{"formula": "YPdAg4", "sg": "F-43m", "xc": "MACE-MPA-0 (machine-learned potential)", "remark": "without LO-TO splitting", "top zone-centre optical mode [1/cm]": 243}
{"formula": "Mn2CoIn", "sg": "F-43m", "case": "-1% biaxial strain in the (111) plane", "xc": "r2SCAN", "remark": "not the ground state; without LO-TO splitting", "top zone-centre optical mode [1/cm]": 257}
{"formula": "Sr2CN2F2", "sg": "P-3m1", "case": "+0.5% uniaxial strain along [1-100]", "xc": "optB88-vdW", "remark": "without LO-TO splitting", "top zone-centre optical mode [1/cm]": 2069}
{"formula": "SrThBr6", "sg": "R-3", "case": "on the lattice of SrThCl6", "xc": "PET-MAD-S 1.6 (machine-learned potential)", "remark": "without LO-TO splitting", "top zone-centre optical mode [1/cm]": 199}
{"formula": "open-framework Si (Si24)", "sg": "Cmcm", "case": "+1% biaxial strain in the (010) plane", "xc": "EDIP (force field)", "remark": "without LO-TO splitting", "top zone-centre optical mode [1/cm]": 591, "measured": "unstrained Si (Fd-3m): highest zone-centre phonon 520 cm⁻¹ (Raman scattering)"}
{"formula": "RbBrF2", "sg": "R-3m, No. 166", "case": "-1.5% biaxial strain parallel to (0001)", "xc": "vdW-DF3-opt1", "remark": "without LO-TO splitting", "top zone-centre optical mode [1/cm]": 453}
{"formula": "Li2O", "sg": "P4_2/mnm, No. 136", "xc": "PBEsol", "remark": "without LO-TO splitting", "top zone-centre optical mode [1/cm]": 702, "measured": "Li2O (antifluorite, Fm-3m): highest zone-centre phonon 520 cm⁻¹ (powder, Raman spectroscopy)"}
{"formula": "SnPtS2Se2", "sg": "C2/m, No. 12", "xc": "rVV10", "remark": "without LO-TO splitting", "top zone-centre optical mode [1/cm]": 297}
{"formula": "SrNiMnZn", "sg": "R3m, No. 160", "xc": "HSE06", "remark": "without LO-TO splitting", "top zone-centre optical mode [1/cm]": 216}
{"formula": "In3GaSe2S2", "sg": "R3m", "case": "+2% biaxial strain in the (0001) plane", "xc": "PET-OMat-S+D3(BJ) (machine-learned potential)", "remark": "without LO-TO splitting", "top zone-centre optical mode [1/cm]": 272}
{"formula": "MgCdInBi", "sg": "Pmmm, No. 47", "case": "uniaxial [001] strain of -1.6%", "xc": "MACE-MPA-0 (machine-learned potential)", "remark": "doubtful: it relaxed to a cell whose proportions differ from the given one's by over 8%; without LO-TO splitting", "top zone-centre optical mode [1/cm]": 151}
{"formula": "Ca5VO6", "sg": "C2/m, No. 12", "case": "uniaxial [010] strain of +2%", "xc": "PBEsol", "remark": "not the ground state; without LO-TO splitting", "top zone-centre optical mode [1/cm]": 471}
{"formula": "SrHfF6", "sg": "R-3m", "case": "on the lattice of SrTiF6", "xc": "PBEsol", "remark": "without LO-TO splitting", "top zone-centre optical mode [1/cm]": 660}
{"formula": "CdZn6S7", "sg": "R3m", "case": "+5.4% shear strain between [11-20] and [0001]", "xc": "Stillinger-Weber (force field)", "remark": "without LO-TO splitting", "top zone-centre optical mode [1/cm]": 469}
{"formula": "A-La2O3", "xc": "PBEsol", "remark": "without LO-TO splitting", "top zone-centre optical mode [1/cm]": 439, "measured": "highest zone-centre phonon 408 cm⁻¹ (single crystal, Raman spectroscopy)"}
{"formula": "Ba2ScO3Cl", "sg": "P4/nmm, No. 129", "xc": "PBEsol", "remark": "without LO-TO splitting", "top zone-centre optical mode [1/cm]": 613}
{"formula": "Zn2Cu", "sg": "P4/nmm, No. 129", "xc": "PBEsol", "remark": "without LO-TO splitting", "top zone-centre optical mode [1/cm]": 223}
{"formula": "Zn6HfO8", "sg": "Fm-3m, No. 225", "xc": "r2SCAN", "remark": "without LO-TO splitting", "top zone-centre optical mode [1/cm]": 654}
{"formula": "wurtzite GaN", "sg": "P6_3mc, No. 186", "case": "+6.75% [1-100]/[11-20] shear strain", "xc": "LDA", "remark": "without LO-TO splitting", "top zone-centre optical mode [1/cm]": 697, "measured": "unstrained GaN (P63mc): highest zone-centre phonon 692 cm⁻¹ (300 K, inelastic x-ray scattering)"}
{"formula": "ordered In0.5Al0.5Ge", "sg": "P4/mmm, No. 123", "case": "cell parameters taken from InAlSn2", "xc": "LDA", "remark": "without LO-TO splitting", "top zone-centre optical mode [1/cm]": 179}
{"formula": "GeBi4Te7", "sg": "P-3m1, No. 164", "case": "+4.5% [1-100]/[0001] shear strain", "xc": "rVV10", "remark": "without LO-TO splitting", "top zone-centre optical mode [1/cm]": 140}
{"formula": "HfSn2O6", "sg": "P-31m, No. 162", "case": "uniaxial [0001] strain of -1.2%", "xc": "LDA", "remark": "without LO-TO splitting", "top zone-centre optical mode [1/cm]": 726}
{"formula": "LiZrBi", "sg": "P4/nmm, No. 129", "xc": "r2SCAN", "remark": "without LO-TO splitting", "top zone-centre optical mode [1/cm]": 286}
{"formula": "InGa4Al3As8", "sg": "R3m, No. 160", "xc": "PET-OMat-S (machine-learned potential)", "remark": "without LO-TO splitting", "top zone-centre optical mode [1/cm]": 363}